Simulation summary

## monoclinic CaBe$_{5}$P$_{4}$ (space group P2/m, No. 10), (001) face
DFT (r2SCAN) results
E$_{surf}$: 0.50 J/m²

## tetragonal Ge$_{3}$MoN$_{3}$ (space group P4/nmm, No. 129)
DFT (r2SCAN) results
E$_{f}$: 0.09 eV/atom

## orthorhombic CdZn$_{2}$TeSe$_{2}$ (space group Cmc2$_{1}$, No. 36), (010) face
r²SCAN+rVV10 results
E$_{surf}$: 0.43 J/m²

## orthorhombic BaPdAl$_{2}$O$_{5}$ (space group Cmcm, No. 63)
DFT (r2SCAN) results
theoretical E$_{gap}$: 2.44 eV

## rhombohedral Mn$_{2}$SiO$_{4}$ (space group R$\bar{3}$, No. 148)
hybrid DFT (HSE06) results
theoretical direct gap E$_{g}$^dir: 4.02 eV

## Tl2W2O7 (space group P-1)
DFT (r2SCAN) results
net spin moment: 0.00 μ_B/atom

## rhombohedral Pb$_{4}$S$_{3}$F$_{2}$ (space group R$\bar{3}$m, No. 166)
HSE06 with spin-orbit coupling results
E$_{inv}$ (HSE06, negative for inverted bands): -0.21 eV

## monoclinic PtIrBr$_{7}$ (space group C2/c, No. 15)
r²SCAN+rVV10 results
E$_{f}$: -0.34 eV/atom

## cubic SmS (space group Fm$\bar{3}$m, No. 225)
DFT (PBEsol) results
E$_{f}$: -2.13 eV/atom
experimental value: formation enthalpy -430.9 kJ/mol (298 K)

## W6B (space group Amm2)
DFT (r2SCAN) results
net spin moment: 0.00 μ_B/atom

## tetragonal Ti$_{4}$MnIn$_{2}$Ga (space group P4/mmm, No. 123)
DFT (r2SCAN) results
crystallographic density D$_{x}$: 6.51 g/cc
cohesive energy E$_{c}$: 4.02 eV/atom
electronic density of states at the Fermi level N(E$_{F}$): 0.285 per eV per atom

## tetragonal Mn$_{2}$NiCu$_{2}$ (space group P4$_{2}$/m, No. 84)
DFT (r2SCAN) results
V/N: 12.3 A^3/atom

## monoclinic NaAgFe$_{2}$S$_{4}$ (space group Pc, No. 7)
DFT (r2SCAN) results
crystallographic density D$_{x}$: 3.52 g/cc
energy relative to the most stable decomposition products: 6 meV atom⁻¹
cohesive energy E$_{c}$: 3.81 eV/atom

## cubic KBaSb (space group F$\bar{4}$3m, No. 216)
DFT (r2SCAN) results
shear elastic modulus: 10 GPa
Young's modulus (Y): 26 GPa

## orthorhombic MgAl$_{2}$Se$_{4}$ (space group Pnma, No. 62)
DFT (r2SCAN) results
shear elastic modulus: 30 GPa
Young's modulus (Y): 77 GPa

## Tl2Cu4Co2S5 (space group I4/mmm)
DFT (r2SCAN) results
largest site-resolved magnetic moment: 1.99 μ_B
magnetisation μ$_{0M}$: 0.00 T
magnitude of the spin polarization at the Fermi level: 0.00 %
energy advantage of parallel spin alignment over the best alternative arrangement: -28.8 meV per magnetic atom